Computed values

MgZn2O3 (Cmc2_1), +1.5% shear, axes [010] and [100] by HSE06@PBE => theoretical E_g 3.6 eV [lab value: MgZn2O3 (alloy, P63mc): band gap 3.99 eV (film, optical transmission)]
BiIr2NbS8 (Pmn2_1) by PBE+D3(BJ) => theoretical E_g 0.0 eV
In3GaTe2Se2 (P3m1), +1% (0001) biaxial strain, out-of-plane dimension fixed by HSE06@PBE (remark: doubtful: a single step from semilocal orbitals may not be sound here) => theoretical E_g 0.6 eV
goethite (HFeO2) (Pnma) by WC => theoretical E_g 0.4 eV
Ge3Si (P-6m2), +1% [0001] uniaxial strain by GFN1-xTB (tight binding) (remark: doubtful: the gap is so narrow that the bands may be crossed or inverted) => theoretical E_g 0.0 eV
TaMoCN (P3m1) by TPSS => theoretical E_g 0.0 eV
chalcopyrite MgSiN2 (I-42d) by GW (G0W0@PBE) => theoretical E_g 4.9 eV [lab value: MgSiN2 (Pna21): band gap 5.6 eV (X-ray emission and absorption)]
IrCoAl2 (P4/mmm), +2.4% [100] uniaxial strain by PBE => theoretical E_g 0.0 eV